Computed values

Formula	Symmetry	System	Theory	Remark	Result	experiment
Ni5Ge3	P6_3/mcm, #193	-	r2SCAN	-	unit-cell edge length a 6.849 Å; lattice parameter c 4.834 Å	-
RuCoAl	Cmcm, #63	-	PBEsol	-	unit-cell edge length a 4.180 Å; cell length b 8.512 Å; lattice parameter c 4.242 Å; density ρ 8.229 g/cc; mean nearest-neighbour distance 2.454 Å; shortest nearest-neighbor distance 2.411 Å	-
Mg6RhAg2	P-3m1, #164	-	r2SCAN	-	unit-cell edge length a 4.667 Å; lattice parameter c 8.748 Å; density ρ 4.673 g/cc; mean nearest-neighbour distance 2.740 Å; shortest nearest-neighbor distance 2.619 Å	-
Ti2Ta2Ru3Cu	R3m, #160	substitutional Ag on the Cu site, substitution level 1/4	r2SCAN	-	unit-cell edge length a 4.407 Å; lattice parameter c 21.65 Å; doped-site bond distance d_avg, averaged over the 8 nearest neighbours 2.746 Å; per-atom volume change ΔV/V0 1.058 %	-
RbO3	P2_1/c, #14	-	PBEsol	-	unit-cell edge length a 6.579 Å; cell length b 5.654 Å; lattice parameter c 8.866 Å; density ρ 3.201 g/cc; mean nearest-neighbour distance 1.738 Å; lattice angle β of the conventional cell 122.9 degrees	a = 6.429, b = 6.008, c = 8.741 Å (248 K, Guinier X-ray powder diffraction, on the paper's own axes)
YIrAl4Si2	P4/mmm, #123	substitutional Ge on the Al site, substitution level 1/16	r2SCAN	-	unit-cell edge length a 4.191 Å; lattice parameter c 8.072 Å; doped-site bond distance d_avg, averaged over the 9 nearest neighbours 2.775 Å; per-atom volume change ΔV/V0 0.342 %	-
CoNiCu6	R3m, #160	-	PBEsol	-	unit-cell edge length a 2.497 Å; lattice parameter c 49.18 Å; density ρ 9.360 g/cc; mean nearest-neighbour distance 2.477 Å; shortest nearest-neighbor distance 2.418 Å	-
LaMo6Se8	R-3	-	r2SCAN	-	unit-cell edge length a 9.576 Å; lattice parameter c 12.07 Å	a = 9.52, c = 12 Å (rhombohedral, hexagonal axes)
MnS	Cmc21	Sb substituting for S, 1 in 16	PBEsol	-	unit-cell edge length a 3.804 Å; cell length b 6.359 Å; lattice parameter c 6.158 Å; doped-site bond distance d_avg, averaged over the 4 nearest neighbours 2.694 Å; per-atom volume change ΔV/V0 -3.562 %	-
InVO4-I	-	substitutional P on the O site (site 1 of 5), substitution level 1/32	HSE06	-	unit-cell edge length a 10.38 Å; cell length b 9.605 Å; lattice parameter c 7.128 Å; average distance from the dopant site to its nearest neighbor 2.239 Å; per-atom volume change ΔV/V0 3.849 %	-
NbWCo4	P-3m1, #164	substitutional Fe on the Co site (site 1 of 3), substitution level 1/24	r2SCAN	-	unit-cell edge length a 4.754 Å; lattice parameter c 7.765 Å; doped-site bond distance d_avg, averaged over the 6 nearest neighbours 2.410 Å; per-atom volume change ΔV/V0 5.059 %	-
MgPd2Cu	I4/mmm	Au substituting for Pd (site 1 of 2), 1 in 16	r2SCAN	-	unit-cell edge length a 4.157 Å; lattice parameter c 13.26 Å; doped-site bond distance d_avg, averaged over the 8 nearest neighbours 2.703 Å; per-atom volume change ΔV/V0 0.777 %	-
LiScTi2O6	Pmc2_1, #26	-	HSE06	-	unit-cell edge length a 7.437 Å; cell length b 5.068 Å; lattice parameter c 5.344 Å	-
TaPtGe	P2_1/m, #11	-	r2SCAN	-	unit-cell edge length a 4.259 Å; cell length b 3.518 Å; lattice parameter c 6.593 Å; density ρ 15.35 g/cc; mean nearest-neighbour distance 2.566 Å; mean separation ⟨d⟩ between germanium and its 11 closest neighbors 2.824 Å	-
MnFe3CoNi	P4mm	-	PBEsol	doubtful	unit-cell edge length a 2.449 Å; lattice parameter c 10.51 Å; density ρ 8.964 g/cc; mean nearest-neighbour distance 2.446 Å; shortest nearest-neighbor distance 2.441 Å	-
NiAs-type PtSn	P63/mmc	Ir substituting for Pt, 1 in 16	r2SCAN	-	unit-cell edge length a 4.127 Å; lattice parameter c 5.486 Å; doped-site bond distance d_avg, averaged over the 8 nearest neighbours 2.721 Å; per-atom volume change ΔV/V0 -0.322 %	-
AuAg2In	P4/mmm, #123	-	r2SCAN	-	unit-cell edge length a 4.122 Å; lattice parameter c 4.323 Å	-
Cs2Ca2PAs	P4mm	-	r2SCAN	-	unit-cell edge length a 5.132 Å; lattice parameter c 8.200 Å	-
Ga3AlAs2Sb2	P1	-	r2SCAN	-	unit-cell edge length a 4.186 Å; cell length b 7.250 Å; lattice parameter c 7.257 Å	-
TaIrCo4	F-43m, #216	substitutional Rh on the Co site, substitution level 1/16	PBEsol	-	unit-cell edge length a 6.617 Å; doped-site bond distance d_avg, averaged over the 6 nearest neighbours 2.399 Å; per-atom volume change ΔV/V0 1.483 %	-
Fe2AlGe	Fm-3m, #225	substitutional Zn on the Fe site, substitution level 1/16	PBEsol	-	unit-cell edge length a 5.684 Å; doped-site bond distance d_avg, averaged over the 8 nearest neighbours 2.562 Å; per-atom volume change ΔV/V0 1.534 %	-
In2AlGa5As6Sb2	P3m1, #156	intermediate pair configuration	r2SCAN	-	unit-cell edge length a 8.323 Å; lattice parameter c 13.74 Å; shortest Al–Al distance 6.058 Å	-
V2Te	P4/nmm, #129	substitutional I on the Te site, substitution level 1/8	r2SCAN+D3(BJ)	-	unit-cell edge length a 3.223 Å; lattice parameter c 10.36 Å; doped-site bond distance d_avg, averaged over the 9 nearest neighbours 2.984 Å; per-atom volume change ΔV/V0 0.595 %	-
Zr3Ti2TaN6	C2/m, #12	substitutional P on the N site (site 2 of 2), substitution level 1/18	r2SCAN	-	unit-cell edge length a 5.500 Å; cell length b 9.524 Å; lattice parameter c 5.487 Å; doped-site bond distance d_avg, averaged over the 6 nearest neighbours 2.401 Å; per-atom volume change ΔV/V0 3.101 %	-
Ru5Rh2Al7	P2/m	Cu substituting for Ru (site 2 of 3), 1 in 10	r2SCAN	-	unit-cell edge length a 6.652 Å; cell length b 2.986 Å; lattice parameter c 9.397 Å; doped-site bond distance d_avg, averaged over the 8 nearest neighbours 2.626 Å; per-atom volume change ΔV/V0 -0.222 %	-
Ca2Pd3AuGa4	C222, #21	substitutional Zn on the Ga site (site 2 of 3), substitution level 1/12	PBEsol	-	unit-cell edge length a 6.083 Å; cell length b 6.126 Å; lattice parameter c 10.13 Å; doped-site bond distance d_avg, averaged over the 4 nearest neighbours 2.534 Å; per-atom volume change ΔV/V0 0.060 %	-
La3Al4Ge2	C2/m	-	PBEsol	-	unit-cell edge length a 11.45 Å; cell length b 4.325 Å; lattice parameter c 8.665 Å; density ρ 5.281 g/cc; mean nearest-neighbour distance 2.748 Å; lattice angle β of the conventional cell 100.9 degrees	-
BaCuSn	C2/m, #12	-	PBEsol	-	unit-cell edge length a 13.06 Å; cell length b 4.373 Å; lattice parameter c 6.067 Å; density ρ 6.242 g/cc; mean nearest-neighbour distance 2.756 Å; lattice angle β of the conventional cell 101.0 degrees	-
RuRh2Co2	P3m1, #156	substitutional Au on the Co site (next to 9 Co and 3 Rh), 25% Au doping	PBEsol	-	unit-cell edge length a 2.668 Å; lattice parameter c 21.18 Å; doped-site bond distance d_avg, averaged over the 12 nearest neighbours 2.734 Å; per-atom volume change ΔV/V0 5.279 %	-
NbW3S5Te3	P3m1	As substituting for S (site 3 of 5), 1 in 15	r2SCAN+D3(BJ)	-	unit-cell edge length a 3.346 Å; lattice parameter c 25.76 Å; doped-site bond distance d_avg, averaged over the 3 nearest neighbours 2.555 Å; per-atom volume change ΔV/V0 0.078 %	-
Ga3AlAs4	Pmm2, #25	substitutional Si on the Ga site (site 2 of 2), substitution level 1/12	r2SCAN	-	unit-cell edge length a 4.012 Å; cell length b 8.024 Å; lattice parameter c 5.680 Å; doped-site bond distance d_avg, averaged over the 4 nearest neighbours 2.402 Å; per-atom volume change ΔV/V0 0.216 %	-
Ti2TaSi2	P4/mbm, #127	-	r2SCAN	-	unit-cell edge length a 6.683 Å; lattice parameter c 3.411 Å; density ρ 7.257 g/cc; mean nearest-neighbour distance 2.502 Å; shortest nearest-neighbor distance 2.384 Å	-